Formula & Space group & System & Functional & Remark & Result & lab value \\
\hline
tetragonal CaZnAl & P4/nmm & - & PET-OMAD-S (machine-learned potential) & without LO-TO splitting & highest zone-center phonon 268 cm⁻¹ & - \\
orthorhombic CrNi$_{5}$ & Cmmm & - & LDA+SOC & - & magnetic moment 0.1 μB per atom & - \\
r-boron nitride & - & [11$\bar{2}$0] axis strained uniaxially by +2% & GFN1-xTB (tight binding) & - & volume 9 Å³ per atom & unstrained BN (F-43m): volume 5.91 Å³/atom (diffraction) \\
tetragonal Mg$_{6}$GaSn & P4/mmm & - & r²SCAN & - & volume 21 Å³ per atom & - \\
monoclinic Sr$_{4}$Mg$_{2}$BiAsSb$_{2}$ & Pm & in the Ba$_{4}$Mg$_{2}$BiAsSb$_{2}$ lattice & HSE & - & calculated smallest direct gap 1.318 eV & - \\
trigonal Ir$_{2}$Cd$_{3}$ & P$\bar{3}$m1 & - & HSE & - & bulk modulus 125 GPa & - \\
monoclinic PtAu$_{2}$ & C2/m & [100] axis strained uniaxially by +1.2% & AM05 & - & calculated band gap 0.0 eV & - \\
Mg2Cd3S2Te3 & Imm2 & - & HSE & - & electron effective mass 0.17 electron masses & - \\